Computed values

| formula | space group | system | method | remark | result | lab value |
|---|---|---|---|---|---|---|
| Bi6SeTe5 | P3m1, trigonal | +2% uniaxial strain along [1-100], other dimensions held | PBE+D3(BJ) | - | ⟨d_NN⟩ 3.091 Å; shortest Bi nearest-neighbour distance 3.060 Å; maximum first-shell Bi–neighbour separation r_max 3.278 Å | - |
| ordered In0.5Ga0.5S | R3m, rhombohedral | - | PET-OMat-S+D3(BJ) (machine-learned potential) | - | isotropic shear modulus μ (Hill approximation) 18.55 GPa; polycrystalline Young's modulus (Hill) 46.42 GPa; C11 87.00 GPa; C12 23.60 GPa; C13 10.42 GPa; C33 40.79 GPa | - |
| As4Cl3P3 | Pc, monoclinic | +1.5% biaxial strain in the (001) plane | PBE+D3(BJ) | - | lattice parameter a 3.736 Å; unit-cell parameter b 10.11 Å; lattice constant c 13.20 Å; mass density 3.407 g cm⁻³; ⟨d_NN⟩ 2.308 Å; shortest Cl nearest-neighbour distance 2.247 Å | - |
| Ba2O6PbZr | P4/mmm, tetragonal | -3% uniaxial strain along [001] | DFT (PBEsol) | - | mean lateral strain ε_lat 0.693 % | - |
| InScZnO4 | R3m | +2% biaxial strain in the (0001) plane | DFT (PBEsol) | - | electron effective mass m* 0.26 m0 | - |
| GeO3Zr | Pnma, orthorhombic | - | r2SCAN meta-GGA | doubtful: it includes the strain energy of another functional's geometry | formation energy from the elements -2.53 eV atom⁻¹ | - |
| AlAuEr | F-43m, cubic | - | DFT (PBE) | - | formation energy from the elements -0.59 eV atom⁻¹ | - |
| 1T-HfSe2 | P-3m1 | - | GW (G₀W₀@PBE) | - | calculated smallest direct gap 2.225 eV | smallest direct gap = 2.02 eV (1T, reflectivity) |
| ordered Hf0.5Ti0.5Ge | Pmn2_1, orthorhombic | - | PET-OMAD-S (machine-learned potential) | - | lowest Γ-point phonon frequency excluding acoustic modes (imaginary reported as negative) 93.81 1/cm | - |
| O6PtSr2Te | I4/m, tetragonal | on the lattice of Sr2NiTeO6 | HSE06 hybrid DFT | - | calculated smallest direct gap 0.219 eV | - |
| Li4Sr | P6_3/mmc, hexagonal | -2.4% uniaxial strain along [0001] | DFT (PBE) | - | atomic volume 27.1 Å³ per atom | - |
| Co2Ge6Ni | P-3m1, trigonal | at 6 GPa | DFT (PBEsol) | - | density of states within about 0.2 eV of the Fermi energy 0.267 states/eV per atom | - |
| t-LaO4V | - | +3% biaxial strain in the (100) plane, other dimensions held | DFT-LDA | - | electron effective mass m* 1.08 m0 | - |
| demicheleite-(Br) (BiBrS) | - | +1.5% biaxial strain in the (100) plane | PBE+D3(BJ) | - | calculated energy band gap 1.88 eV | unstrained BiBrS (Pnma): optical gap = 1.96 eV (optical absorption) |
| ordered WS1.75Se0.25 | P3m1, trigonal | - | optB88-vdW | doubtful | electron effective mass m* 0.61 m0 | - |
| fcc Rh | - | - | BLYP | - | atomic volume 14.9 Å³ per atom | volume = 13.75 Å³/atom (diffraction) |